DFT results

We ran r²SCAN+rVV10 on Nb5Ti2HfSe12 in P321 (remark: the magnetic order is undecided) and found that its largest atom-resolved magnetic moment is 0.73 μB, its saturation magnetization is 0.05 T, its magnitude of the spin polarization at the Fermi level is 45 % and its energetic preference for ferromagnetism over the lowest-lying alternative ordering is 0.0 meV per magnetic atom. When Sc2Mn2S5 in P-4m2 is calculated with r²SCAN+rVV10, the largest atom-resolved magnetic moment is 4.21 μB, the saturation magnetization is 0.00 T and the energetic preference for ferromagnetism over the lowest-lying alternative ordering is -176 meV per magnetic atom. We ran r2SCAN on MoRuScO6 in P-42_1m (remark: the magnetic order is undecided) and found that its largest atom-resolved magnetic moment is 0.90 μB, its saturation magnetization is 0.12 T, its magnitude of the spin polarization at the Fermi level is 98 % and its energetic preference for ferromagnetism over the lowest-lying alternative ordering is 0.0 meV per magnetic atom. When TaMnBaN3 in P2_1 is calculated with r2SCAN, the largest atom-resolved magnetic moment is 3.71 μB, the saturation magnetization is 0.00 T and the energetic preference for ferromagnetism over the lowest-lying alternative ordering is -94 meV per magnetic atom. We ran r²SCAN+U+rVV10 on rutile-type VF2 and found that its largest atom-resolved magnetic moment is 2.26 μB, its saturation magnetization is 0.00 T and its energetic preference for ferromagnetism over the lowest-lying alternative ordering is -4 meV per magnetic atom. When BaMnSbSe4 in C2 is calculated with r2SCAN, the largest atom-resolved magnetic moment is 4.25 μB, the saturation magnetization is 0.00 T and the energetic preference for ferromagnetism over the lowest-lying alternative ordering is -19 meV per magnetic atom. We ran r²SCAN+U on RuFeNiMgO6 in R3 and found that its largest atom-resolved magnetic moment is 3.83 μB, its saturation magnetization is 0.00 T and its energetic preference for ferromagnetism over the lowest-lying alternative ordering is -138.8 meV per magnetic atom. When MnCu5O4 in C2/m is calculated with r²SCAN+U (remark: the magnetic order is undecided), the largest atom-resolved magnetic moment is 2.78 μB, the saturation magnetization is 0.00 T, the magnitude of the spin polarization at the Fermi level is 6 % and the energetic preference for ferromagnetism over the lowest-lying alternative ordering is -41 meV per magnetic atom. We ran r2SCAN on Ba2CuO5B in I-42m and found that its largest atom-resolved magnetic moment is 0.76 μB and its energetic preference for ferromagnetism over the lowest-lying alternative ordering is 8 meV per magnetic atom. When VCuNaF7 in C2/c is calculated with HSE06, the largest atom-resolved magnetic moment is 0.83 μB, the saturation magnetization is 0.00 T and the energetic preference for ferromagnetism over the lowest-lying alternative ordering is -10 meV per magnetic atom. When MnIr3 in P63/mmc is calculated with r2SCAN, the largest atom-resolved magnetic moment is 3.32 μB, the saturation magnetization is 0.00 T, the magnitude of the spin polarization at the Fermi level is 0.00 % and the energetic preference for ferromagnetism over the lowest-lying alternative ordering is -98 meV per magnetic atom. When MnS2 in Fd-3m is calculated with r²SCAN+rVV10 (remark: the magnetic order is undecided), the largest atom-resolved magnetic moment is 3.01 μB, the saturation magnetization is 0.64 T, the magnitude of the spin polarization at the Fermi level is 38 % and the energetic preference for ferromagnetism over the lowest-lying alternative ordering is 2 meV per magnetic atom. Experiment gives MnS2 (Pa-3) an ordered moment of 5 μB (for Mn, 4.2 K). We ran r2SCAN on PdCo4S5 in I-4 and found that its largest atom-resolved magnetic moment is 2.02 μB, its saturation magnetization is 0.00 T, its magnitude of the spin polarization at the Fermi level is 0.00 % and its energetic preference for ferromagnetism over the lowest-lying alternative ordering is -70 meV per magnetic atom. We ran r²SCAN+U on Mg2TiO3 in Immm and found that its largest atom-resolved magnetic moment is 1.28 μB, its saturation magnetization is 0.00 T and its energetic preference for ferromagnetism over the lowest-lying alternative ordering is -50 meV per magnetic atom. When VNb5S8 in Pmna is calculated with r2SCAN, the largest atom-resolved magnetic moment is 2.09 μB, the saturation magnetization is 0.00 T and the magnitude of the spin polarization at the Fermi level is 0.00 %. When Mo6V3LiN12 in P2_1/c is calculated with PBEsol, the largest atom-resolved magnetic moment is 0.86 μB, the saturation magnetization is 0.10 T, the magnitude of the spin polarization at the Fermi level is 82 % and the energetic preference for ferromagnetism over the lowest-lying alternative ordering is 25 meV per magnetic atom. We ran r2SCAN on Zn2Fe2Ba2GeAs3 in Pm and found that its largest atom-resolved magnetic moment is 2.93 μB, its saturation magnetization is 0.00 T, its magnitude of the spin polarization at the Fermi level is 0.00 % and its energetic preference for ferromagnetism over the lowest-lying alternative ordering is -169 meV per magnetic atom. We ran HSE06 on Fe10CoMg4O20 in I4_1/a and found that its largest atom-resolved magnetic moment is 4.06 μB, its saturation magnetization is 0.00 T and its energetic preference for ferromagnetism over the lowest-lying alternative ordering is -15 meV per magnetic atom. We ran r2SCAN on Ni4CoAsTe2 in R-3m and found that its largest atom-resolved magnetic moment is 1.49 μB, its saturation magnetization is 0.00 T, its magnitude of the spin polarization at the Fermi level is 0.00 % and its energetic preference for ferromagnetism over the lowest-lying alternative ordering is -13 meV per magnetic atom. When rutile MnO2 is calculated with r²SCAN+U, the largest atom-resolved magnetic moment is 2.52 μB, the saturation magnetization is 0.00 T and the energetic preference for ferromagnetism over the lowest-lying alternative ordering is -31.3 meV per magnetic atom. In experiments on it, the ordered moment is 2.34 μB (for Mn). When Ho2CuO4 in I4/mmm is calculated with r2SCAN (remark: 4f moments left out), the largest atom-resolved magnetic moment is 0.48 μB, the saturation magnetization is 0.00 T and the energetic preference for ferromagnetism over the lowest-lying alternative ordering is -48.1 meV per magnetic atom. When Nb3YO6 in Immm is calculated with r2SCAN, the largest atom-resolved magnetic moment is 0.37 μB, the saturation magnetization is 0.00 T and the energetic preference for ferromagnetism over the lowest-lying alternative ordering is -4 meV per magnetic atom. We ran r2SCAN on Hf4LiB6 in P-6m2 (remark: the magnetic order is undecided) and found that its largest atom-resolved magnetic moment is 0.10 μB, its saturation magnetization is 0.05 T and its magnitude of the spin polarization at the Fermi level is 3 %. We ran r2SCAN on MnZnO2 in I-42d and found that its largest atom-resolved magnetic moment is 3.90 μB, its saturation magnetization is 0.00 T and its energetic preference for ferromagnetism over the lowest-lying alternative ordering is -151 meV per magnetic atom. When FeNiSe4 in P2/m is calculated with r2SCAN, the largest atom-resolved magnetic moment is 1.13 μB, the saturation magnetization is 0.00 T and the energetic preference for ferromagnetism over the lowest-lying alternative ordering is -90 meV per magnetic atom. We ran r²SCAN+U on FeLi2F4 in Cmmm (remark: the magnetic order is undecided) and found that its largest atom-resolved magnetic moment is 3.60 μB, its saturation magnetization is 0.00 T and its energetic preference for ferromagnetism over the lowest-lying alternative ordering is 0.0 meV per magnetic atom. When Ru2MnSe5 in Cmc2_1 is calculated with r²SCAN+rVV10, the largest atom-resolved magnetic moment is 4.25 μB, the saturation magnetization is 0.00 T, the magnitude of the spin polarization at the Fermi level is 0.00 % and the energetic preference for ferromagnetism over the lowest-lying alternative ordering is -196 meV per magnetic atom. When Ga3ZnMn4 in P4/mmm is calculated with r2SCAN, the largest atom-resolved magnetic moment is 3.51 μB, the saturation magnetization is 0.00 T, the magnitude of the spin polarization at the Fermi level is 0.00 % and the energetic preference for ferromagnetism over the lowest-lying alternative ordering is -41 meV per magnetic atom. We ran r²SCAN+U on WOs4Mn3Ba8O24 in Pm-3m and found that its largest atom-resolved magnetic moment is 4.15 μB, its saturation magnetization is 0.19 T, its magnitude of the spin polarization at the Fermi level is 6 % and its energetic preference for ferromagnetism over the lowest-lying alternative ordering is -63 meV per magnetic atom. We ran HSE06 on V4MnO5 in C2/m and found that its largest atom-resolved magnetic moment is 4.17 μB, its saturation magnetization is 0.00 T and its energetic preference for ferromagnetism over the lowest-lying alternative ordering is -291 meV per magnetic atom. When CoNi2Ge2 in C2/m is calculated with r2SCAN, the largest atom-resolved magnetic moment is 0.61 μB, the saturation magnetization is 0.00 T and the magnitude of the spin polarization at the Fermi level is 0.00 %. When FeZrO4 in Pc is calculated with r²SCAN+U, the largest atom-resolved magnetic moment is 3.27 μB, the saturation magnetization is 0.00 T and the energetic preference for ferromagnetism over the lowest-lying alternative ordering is -11.7 meV per magnetic atom.